Simulation summary

CuCdAlTe3 in Cm by DFT-HSE06 -> calculated direct band gap 1.52 eV
akdalaite (Al5O7(OH)) by DFT-HSE06 -> calculated direct band gap 6.95 eV
La3MnFeSe7 in P63 by DFT-HSE06 -> calculated direct band gap 1.97 eV
Ba3Mn2O8 in R-3m by DFT-HSE06 -> calculated direct band gap 3.68 eV
B1 CdO by DFT-HSE06 -> calculated direct band gap 2.27 eV, density 8.18 g cm⁻³, formation energy with respect to competing phases -302 meV per atom [experiment: smallest direct gap 2.3 eV (approximate), density 8.2 g/cm³ (rock-salt)]
beta-GaO(OH) in Pmn21 by DFT-HSE06 -> calculated direct band gap 5.30 eV [experiment: GaO(OH) (Pnma): band gap 4.9 eV (nanostructure, UV-vis absorption)]
BeAl2S4 in I-42m by DFT-HSE06 -> calculated direct band gap 4.00 eV
MnHfF6 in Fm-3m by DFT-HSE06 -> calculated direct band gap 6.29 eV
BaZr2F10 in C2/c by DFT-HSE06 -> calculated direct band gap 8.30 eV, calculated Eg (with SOC) 8.29 eV
Na2BaS2 in P-3m1 by DFT-HSE06 -> calculated direct band gap 4.06 eV
clinopyroxene CaMnSi2O6 by r2SCAN+U -> calculated direct band gap 3.91 eV
BaB2Se6 in Cmce by DFT-HSE06 -> calculated direct band gap 2.71 eV